crystal & symmetry & case & functional & remark & result & experiment \\
\hline
BaSe₃ (001) & Cmcm & 14.6 Å film & HSE & - & computed VBM–CBM gap 1.38 eV & bulk BaSe3 (P-421m): band gap = 1.6 eV (powder, optical absorption edge) \\
LaRhGe & C2/m & - & r²SCAN & - & length of lattice vector a 11.52 angstrom; length of lattice vector b 4.431 angstrom; unit-cell parameter c 5.366 angstrom; calculated density 7.803 g/cc; average distance from each atom to its closest neighbor 2.570 angstrom; β (conventional cell) 102.2 degrees & - \\
ordered Ba₀.₅Sr₀.₅Au₂ & P6/mmm & - & PET-OMat-S (machine-learned potential) & - & compression modulus 46 GPa & - \\
ZnO & P3m1 & neutral O interstitial, 30-atom cell, O-rich & WC & doubtful: it includes the strain energy of another functional's geometry & energy of formation 1.77 eV & - \\
Ca₃VN₃ (001) & Cmcm & 10.0 Å film & r2SCAN+D3(BJ) & - & E_vac − E_CBM 2.29 eV & - \\
Sc₆Ga₂N & Fm-3m & - & DFT-LDA & doubtful: it includes the strain energy of another functional's geometry & E_form -0.91 eV atom⁻¹ & - \\
ZnTe & P-3m1 & - & rVV10 & - & computed width of the largest electronic gap close to E_F 0.583 eV; computed occupied-unoccupied gap 0.583 eV & ZnTe (F-43m): band gap = 2.26 eV \\
Ag2Cu3 & Fmmm & - & r²SCAN & - & density of states N(E) averaged over approximately E_F ± 0.4 eV 0.263 states/eV per atom & - \\